Computed values

Calculations on Ge$_{2}$O$_{5}$SiZn (space group P3m1) with DFT (LDA) yield a density of states within about 0.2 eV of the Fermi level of 0.103 states/eV per atom.
In experiments on BaS (Fm-3m), the formation enthalpy is -2.385 eV/atom (298.15 K). With PET-MAD-S 1.6+D3(BJ) (machine-learned potential), we obtain for NaCl-type BaS an energy of formation of -2.6 eV/atom.
With DFT-PBE, we obtain for GeSiTi$_{4}$ (space group P$\bar{6}$m2) a shear modulus (Hill average) of 78.47 GPa, a Young's modulus (Hill average) of 197.7 GPa, an elastic constant C11 of 252.3 GPa, an elastic constant C12 of 109.6 GPa, an elastic constant C13 of 60.64 GPa and an elastic constant C33 of 270.2 GPa.
Experiment gives Ta (P-421m) a volume of 18.44 Å³/atom (295 K, diffraction). Calculations on ω-Ta (space group P6/mmm) with DFT-PBE yield a volume of 19 Å³/atom.
With SevenNet-0 (machine-learned potential), we obtain for PdPtSi$_{2}$ (space group Pmc2$_{1}$) (+1.2% (010) biaxial strain) an energy relative to the unstrained cell of 1.476 meV/atom and a mean in-plane stress, positive in tension of 1.272 GPa.
With DFT-PBE, we obtain for PbSb2O6-type O$_{6}$Sb$_{2}$Sr (space group P$\bar{3}$1m) a lowest optical phonon at the zone centre (negative if imaginary) of 117.4 cm⁻¹ and a mean electronic relative permittivity of 3.459.
Calculations on HfO$_{8}$Ti$_{2}$Zr (space group C222) with SevenNet-l3i5+D3(BJ) (machine-learned potential) yield an energy of formation of -3.2 eV/atom.
Calculations on NbS$_{2}$Se$_{2}$Ta (space group P3m1) with PBE+D3(BJ) yield a lattice constant a of 3.364 Å, a lattice constant c of 12.26 Å, a density of 6.854 g/cm³, a mean distance to the nearest neighbour of 2.506 Å, a shortest distance from S to its first shell of neighbours of 2.454 Å and a longest distance from S to its first shell of neighbours of 2.462 Å.
With DFT (LDA), we obtain for ScGe2SbSe5 (space group P3m1) (remark: doubtful) a mean electron mass of 0.30 m_e.
With rVV10, we obtain for Mo$_{3}$Te$_{8}$W (space group Imm2) (uniaxial [001] strain of +0.75%) a lattice constant a of 3.593 Å, a lattice constant b of 28.41 Å, a lattice constant c of 6.280 Å, a density of 7.734 g/cm³, a mean distance to the nearest neighbour of 2.766 Å and a shortest distance from W to its first shell of neighbours of 2.769 Å.
Calculations on Si2GeSn (space group Pmm2) with GFN1-xTB (tight binding) yield a lowest optical phonon at the zone centre (negative if imaginary) of 57.09 cm⁻¹.
With DFT-PBE, we obtain for HgMg$_{3}$O$_{4}$ (space group Cmmm) a longest distance from O to its first shell of neighbours of 2.388 Å.
Calculations on Ga$_{2}$O$_{4}$Sr (space group Cc) with DFT-PBEsol yield a mean electron mass of 0.35 m_e.
Calculations on Al$_{2}$CrFeGe$_{2}$ (space group P$\bar{4}$m2) (+3% (100) biaxial strain, out-of-plane dimension fixed) with DFT-PBE yield a net moment of 0.5 μB/atom.
With DFT-PBE, we obtain for FeMnNi (space group Fmm2) (+2% uniaxial deformation along [100], cell otherwise fixed) a density of states within about 0.4 eV of the Fermi level of 1.354 states/eV per atom, a largest spin moment on one atom of 2.142 μB, an energy relative to the unstrained cell of 3.453 meV/atom and a uniaxial stress, positive in tension of 4.536 GPa.
Calculations on wurtzite SiGe (space group P63mc) (+4.5% biaxial strain in the (0001) plane, other dimensions held) with Tersoff (force field) yield an energy relative to the unstrained cell of 53.01 meV/atom and a mean in-plane stress, positive in tension of 8.032 GPa.
With rVV10, we obtain for PdSSe (space group Pca2$_{1}$) (-0.75% (001) biaxial strain) (remark: without LO-TO splitting) a top optical phonon of 349 cm-1.
With revTPSS, we obtain for MoN$_{2}$Ta (space group P$\bar{6}$m2) a density of states within about 0.2 eV of the Fermi level of 0.409 states/eV per atom.
With GFN1-xTB (tight binding), we obtain for GaInN$_{2}$ (space group P$\bar{4}$m2) (+2% uniaxial deformation along [100], cell otherwise fixed) an energy relative to the unstrained cell of 2.626 meV/atom and a uniaxial stress, positive in tension of 2.882 GPa.
Calculations on Pb3CGe2 (space group P3m1) with DFT (LDA) yield an elastic constant C33 of 115.3 GPa and an elastic constant C44 of 27.57 GPa.
With revTPSS, we obtain for ZrPtGe2 (space group Pmc21) a density of states within about 0.2 eV of the Fermi level of 0.487 states/eV per atom.
Calculations on O$_{6}$Pb$_{2}$TiZr (space group Pmm2) with DFT-PBE yield a volume of 14 Å³/atom.
With DFT-PBE, we obtain for AlO$_{4}$P (space group P6$_{3}$mc) (+2.4% (0001) biaxial strain, out-of-plane dimension fixed) a theoretical smallest direct gap of 5.061 eV.
With DFT (LDA), we obtain for Mn$_{2}$SeTe (space group R3m) (spin-unpolarized) (remark: doubtful) a density of states within about 0.4 eV of the Fermi level of 1.654 states/eV per atom.
Calculations on Nb3WMo3 (space group R3m) (+3% biaxial strain in the (0001) plane, other dimensions held) with DFT-PBEsol yield a density of states within about 0.2 eV of the Fermi level of 0.835 states/eV per atom, an energy relative to the unstrained cell of 38.97 meV/atom and a mean in-plane stress, positive in tension of 12.23 GPa.
With PBE+U, we obtain for Ag$_{5}$BiMnO$_{6}$ (space group P$\bar{3}$1c) an energy of formation of -0.9 eV/atom.
With SevenNet-l3i5 (machine-learned potential), we obtain for TlInAs2 (space group P4/mmm) an energy of formation of 0.1 eV/atom.
Calculations on As$_{2}$BaNiPd (space group I$\bar{4}$m2) (-1% (110) biaxial strain) with vdW-DF yield a volume of 23 Å³/atom.
With DFT-r2SCAN, we obtain for SSe$_{2}$Sn$_{3}$ (space group Immm) an energy of formation of -0.4 eV/atom.
With MACE-MPA-0+D3(BJ) (machine-learned potential), we obtain for Ag$_{2}$NaPS$_{4}$ (space group I$\bar{4}$) a volume of 22 Å³/atom.
Calculations on Al$_{13}$CdCo$_{2}$ (space group Amm2) with DFT-PBE yield a density of states within about 0.4 eV of the Fermi level of 0.505 states/eV per atom.
With PET-OMat-S (machine-learned potential), we obtain for Al$_{3}$As$_{8}$P$_{3}$ (space group P$\bar{6}$) (remark: without LO-TO splitting) a top optical phonon of 390 cm-1.